DFT results

HSE06 predicts that CdHgTe$_2$ (space group P3m1) ((0001)-plane biaxial strain: +1.5%, cell clamped out of plane) has a calculated minimum direct band gap of 0.270 eV.

PBE0 predicts that hexagonal yttrium sesquioxide (space group P$\bar{3}$m1) has a calculated minimum direct band gap of 6.919 eV. When Y2O3 (cubic, Ia-3) is measured, the band gap is 5.6 eV.

GLLB-SC gives TiSiC$_2$ (space group P3m1) (fixed ZrSiC$_2$ cell) a calculated minimum direct band gap of 1.887 eV.

LDA gives Sb$_2$STe$_2$ (space group R3m) (pressure: 6 GPa) (remark: doubtful: the gap is so narrow that the bands may be crossed or inverted) a calculated minimum direct band gap of 0.123 eV.

GW (G0W0@PBEsol) gives scheelite-type yttrium vanadate (space group I4$_1$/a) a calculated minimum direct band gap of 4.759 eV. In experiments on YVO4 (zircon, I41/amd), the band gap is 3.8 eV (single crystal, optical absorption and reflectance).

HSE06@PBE gives CsYCdSe$_3$ (space group Cmcm) (+3.6% shear deformation between [010] and [001]) a calculated minimum direct band gap of 3.074 eV. Experiment gives CsYCdSe3 (Cmcm) an optical gap of 2.54 eV (for light along the 11.1 Å axis, at an unstated temperature, by optical absorption, on a single crystal).

HSE06@PBE gives GeSi$_2$O$_6$ (space group C222) (-2.4% biaxial strain parallel to (001)) a calculated minimum direct band gap of 6.538 eV.

HSE06@PBE gives ZrO2 (space group P42/nmc) (-2% biaxial strain in the (001) plane) a calculated minimum direct band gap of 6.298 eV. In the lab, ZrO2 (tetragonal, P42/nmc) shows a smallest direct gap of 5.87 eV (film, nanostructure, 5 nm layers in Al2O3 nanolaminate, Al2O3 absorption subtracted, optical transmission and reflection).

HSE06@PBE predicts that Ba$_2$ZnSb$_2$ (space group Ibam) has a calculated minimum direct band gap of 0.952 eV.

r2SCAN predicts that NaLiTe (space group P4/nmm) has a calculated minimum direct band gap of 3.029 eV.

B3LYP gives In2S3 (space group R-3) a calculated minimum direct band gap of 2.041 eV. Measurements on In2S3 (β, tetragonal, spinel type, I41/amd) find a smallest direct gap of 2.03 eV.

r2SCAN gives Sn3Si5 (space group P-43m) (+2.4% uniaxial strain along [111]) a calculated minimum direct band gap of 0.679 eV.